{"compound": "AuCu5Sn6", "space_group": "C2/m", "system": "-1.5% biaxial strain in the (010) plane", "method": "PET-OMat-S (machine-learned potential)", "mean atomic volume [Å³ per atom]": 20.0}
{"compound": "ZrVN2", "space_group": "Pmmn, #59", "method": "PET-OMat-S (machine-learned potential)", "mean atomic volume [Å³ per atom]": 10.4}
{"compound": "TiMo4Te6Se4", "space_group": "P3m1, #156", "method": "vdW-DF-cx", "mean atomic volume [Å³ per atom]": 23.3}
{"compound": "Mg2HgZnO4", "space_group": "P4mm, #99", "method": "PBE", "mean atomic volume [Å³ per atom]": 11.8}
{"compound": "ScGaN2", "space_group": "R-3m, #166", "method": "r2SCAN", "mean atomic volume [Å³ per atom]": 10.4}
{"compound": "SbTaCl8", "space_group": "P2, #3", "method": "PET-OMAD-S+D3(BJ) (machine-learned potential)", "mean atomic volume [Å³ per atom]": 26.7}
{"compound": "SnGeSi12", "space_group": "R3m, #160", "system": "(0001) plane strained biaxially by -0.75%", "method": "PBEsol", "mean atomic volume [Å³ per atom]": 20.9}
{"compound": "B20 CoSi", "method": "GFN1-xTB (tight binding)", "mean atomic volume [Å³ per atom]": 11.5}
{"compound": "α-NiS", "method": "LDA", "mean atomic volume [Å³ per atom]": 12.3, "lab value": "volume 13.60 Å³/atom (diffraction)"}
{"compound": "Sr3Zr2O7", "space_group": "I4/mmm, #139", "method": "PBE", "mean atomic volume [Å³ per atom]": 15.2}
{"compound": "ZrGe3O8", "space_group": "P2/m, #10", "method": "LDA", "mean atomic volume [Å³ per atom]": 10.0}
{"compound": "Ru2Rh3Co3", "space_group": "P3m1, #156", "system": "(0001) plane strained biaxially by +1%", "method": "PBEsol", "mean atomic volume [Å³ per atom]": 12.7}
{"compound": "TiWO5", "space_group": "Pmn2_1, #31", "system": "(001) plane strained biaxially by -1.6%", "method": "PBE", "mean atomic volume [Å³ per atom]": 13.3}
{"compound": "WSeS", "space_group": "P-6m2, #187", "method": "PBE+D3(BJ)", "mean atomic volume [Å³ per atom]": 18.6}
{"compound": "TaC", "space_group": "P-62m", "method": "SevenNet-0 (machine-learned potential)", "mean atomic volume [Å³ per atom]": 12.1, "lab value": "TaC (Fm-3m): volume 11.04 Å³/atom (diffraction)"}
{"compound": "GaYN2", "space_group": "Cm, #8", "method": "PBE", "mean atomic volume [Å³ per atom]": 14.7}
{"compound": "B20 NiSi", "space_group": "P2_13, #198", "method": "PET-OMAD-S (machine-learned potential)", "mean atomic volume [Å³ per atom]": 11.2, "lab value": "NiSi (Pnma): volume 12.10 Å³/atom (diffraction)"}
{"compound": "CaBSnN", "space_group": "P4/nmm", "method": "PET-OMAD-S (machine-learned potential)", "mean atomic volume [Å³ per atom]": 17.0}
{"compound": "double perovskite Ba2FeWO6", "space_group": "Fm-3m, #225", "method": "PET-OMat-S (machine-learned potential)", "mean atomic volume [Å³ per atom]": 14.2, "lab value": "volume 13.46 Å³/atom (diffraction)"}
{"compound": "Cu3In2AlO6", "space_group": "C2/m, #12", "system": "+1.5% uniaxial strain parallel to [001]", "method": "PBE", "mean atomic volume [Å³ per atom]": 12.9}
{"compound": "Ge5Si3", "space_group": "P3m1, #156", "system": "(0001) plane strained biaxially by +1.5%", "method": "PBE", "mean atomic volume [Å³ per atom]": 22.9}
{"compound": "HgAlO2", "space_group": "R-3m, #166", "method": "PBE", "mean atomic volume [Å³ per atom]": 12.2}
{"compound": "Sc2InGaO6", "space_group": "R3, #146", "system": "(0001) plane strained biaxially by -2.4%", "method": "SevenNet-l3i5 (machine-learned potential)", "mean atomic volume [Å³ per atom]": 11.5}
{"compound": "AlW2", "space_group": "Fmmm, #69", "method": "PBEsol", "mean atomic volume [Å³ per atom]": 15.3}